DFT results

Calculations on ScIr2Ga [Fm-3m, No. 225] with HSE06 yield a density of states within about 0.2 eV of the Fermi level of 0.063 states/eV per atom.
Calculations on LuScP2 [R-3m, No. 166] with PBEsol+SOC yield a density of states within about 0.2 eV of the Fermi level of 0.130 states/eV per atom.
With MS-PBEl, we obtain for ordered LaAs0.8Sb0.2 [Immm, No. 71] a density of states within about 0.2 eV of the Fermi level of 0.085 states/eV per atom.
Calculations on LaSb2 [Cmmm] (on the lattice of LaBi2) with r²SCAN yield a density of states within about 0.2 eV of the Fermi level of 0.415 states/eV per atom.
Calculations on CrTi2HfN4 [R3m, No. 160] (at 6 gigapascals) with r²SCAN yield a density of states within about 0.2 eV of the Fermi level of 0.297 states/eV per atom, a spin polarisation near the Fermi level of -16.19 % and a largest spin moment on one atom of 2.562 μB.
Calculations on YTi2Ge4 [Immm, No. 71] with r²SCAN yield a density of states within about 0.2 eV of the Fermi level of 0.477 states/eV per atom.
With AM05, we obtain for NiZnAs [P4/nmm, No. 129] a density of states within about 0.2 eV of the Fermi level of 0.457 states/eV per atom.
With GGA-PBEsol, we obtain for BaHgIn [P63/mmc, No. 194] (remark: doubtful) a density of states within about 0.2 eV of the Fermi level of 0.603 states/eV per atom.
With rev-vdW-DF2, we obtain for BaCu2Bi4 [Cmmm, No. 65] (-0.8% (010) biaxial strain) a density of states within about 0.2 eV of the Fermi level of 0.510 states/eV per atom, an energy relative to the unstrained cell of 1.016 meV/atom and a mean in-plane stress, positive in tension of -0.694 GPa.
With SCAN, we obtain for B19 MoRh (+2% (100) biaxial strain) a density of states within about 0.2 eV of the Fermi level of 0.819 states/eV per atom and a mean Fermi velocity of 4.777 10⁵ m/s.
Calculations on KCu4S3 [P4/mmm, No. 123] (+2% biaxial strain parallel to (001), zero out-of-plane strain) with LDA yield a density of states within about 0.2 eV of the Fermi level of 0.521 states/eV per atom.
With r²SCAN, we obtain for cubic TiC a density of states within about 0.2 eV of the Fermi level of 0.126 states/eV per atom.
With PBEsol+SOC, we obtain for VPt [P4/mmm, No. 123] a density of states within about 0.2 eV of the Fermi level of 0.685 states/eV per atom.
With GGA-PBEsol, we obtain for Sc2Cu6Ge [C2/m, No. 12] (at 3 gigapascals) a density of states within about 0.2 eV of the Fermi level of 0.526 states/eV per atom.
With r²SCAN, we obtain for Co4AuSn5 [P4/mmm] a density of states within about 0.2 eV of the Fermi level of 0.532 states/eV per atom, a spin polarisation near the Fermi level of -12.09 % and a largest spin moment on one atom of 1.096 μB.
With GGA-PBEsol, we obtain for Nb2W5 [R-3m, No. 166] a density of states within about 0.2 eV of the Fermi level of 0.411 states/eV per atom.
Calculations on B2 FeAl with HISS (remark: doubtful: the cells may be in different spin or electronic states, so their differences needn't come from the stated change) yield a density of states within about 0.2 eV of the Fermi level of 0.430 states/eV per atom, a spin polarisation near the Fermi level of -29.45 % and a largest spin moment on one atom of 1.849 μB. Experiment gives it an ordered moment of 0 μB (for Fe).
Calculations on Zr2CN [C2/m, No. 12] with LDA yield a density of states within about 0.2 eV of the Fermi level of 0.258 states/eV per atom.
Calculations on PtNi4 [I4/m, No. 87] with GGA-PBEsol yield a density of states within about 0.2 eV of the Fermi level of 1.500 states/eV per atom, a spin polarisation near the Fermi level of -73.12 %, a largest spin moment on one atom of 0.635 μB, a magnetocrystalline anisotropy (positive for an easy axis) of -0.355 meV/atom, a magnetocrystalline anisotropy per volume (positive for an easy axis) of -4.990 MJ/m³ and an orbital moment of the most magnetic element of 0.024 μB.
Calculations on MgHg2Te3 [P-3m1, No. 164] with mBEEF yield a density of states within about 0.2 eV of the Fermi level of 0.522 states/eV per atom.
Calculations on Sc3Pd2Sn4 [P-6, No. 174] with r²SCAN yield a density of states within about 0.2 eV of the Fermi level of 0.662 states/eV per atom, an elastic constant C11 of 85.08 GPa, an elastic constant C12 of 135.7 GPa, an elastic constant C13 of 66.22 GPa, an elastic constant C33 of 122.2 GPa and an elastic constant C44 of 29.07 GPa.
Calculations on U3Si [Pm-3m, No. 221] with HSE06 yield a density of states within about 0.2 eV of the Fermi level of 0.833 states/eV per atom and a mean Fermi velocity of 4.047 10⁵ m/s.
Calculations on Ti3Co7 [C2/m, No. 12] (at 10 gigapascals) with HSEsol yield a density of states within about 0.2 eV of the Fermi level of 0.377 states/eV per atom.
With r²SCAN, we obtain for NiAgPd2In2 [P3m1, No. 156] (+2% biaxial strain parallel to (11-20), zero out-of-plane strain) a density of states within about 0.2 eV of the Fermi level of 0.436 states/eV per atom and a mean in-plane stress, positive in tension of 5.261 GPa.
With OFR2, we obtain for ordered BaCuP0.5As0.5 [P-6m2, No. 187] a density of states within about 0.2 eV of the Fermi level of 0.128 states/eV per atom.
Calculations on PdS2 [Pnnm, No. 58] with GGA-PBEsol yield a density of states within about 0.2 eV of the Fermi level of 0.527 states/eV per atom.
Calculations on Sr3Al2In4 [C2/m] with GGA-PBEsol yield a density of states within about 0.2 eV of the Fermi level of 0.405 states/eV per atom.
Calculations on VSn2 [P6222, No. 180] with BEEF-vdW yield a density of states within about 0.2 eV of the Fermi level of 0.650 states/eV per atom, a spin polarisation near the Fermi level of 14.41 %, a largest spin moment on one atom of 0.915 μB and an energy relative to the P6422 structure of 0.00 meV/atom.
Calculations on Cu4Al3Sn3 [P3m1] with r²SCAN (remark: doubtful) yield a density of states within about 0.2 eV of the Fermi level of 0.255 states/eV per atom.
With GGA-PBEsol, we obtain for Ba2Li6In [P-3m1, No. 164] (-1.5% strain applied along the [0001] axis) (remark: doubtful: the k-mesh, or the interpolation on it, may be too coarse) a density of states within about 0.2 eV of the Fermi level of 0.647 states/eV per atom, an energy relative to the unstrained cell of 0.341 meV/atom and a uniaxial stress, positive in tension of -0.123 GPa.
With LDA (VWN), we obtain for D03 Fe3Ge a density of states within about 0.2 eV of the Fermi level of 0.849 states/eV per atom, a mean Fermi velocity of 2.388 10⁵ m/s, a spin polarisation near the Fermi level of -12.67 % and a largest spin moment on one atom of 2.501 μB. Experimentally, Fe3Ge (Pm-3m) has an ordered moment of 2.2 μB (for Fe, by magnetisation measurements).
Calculations on Nb5W2 [R-3m, No. 166] (constrained to the V5W2 lattice) with HSE06 yield a density of states within about 0.2 eV of the Fermi level of 0.610 states/eV per atom.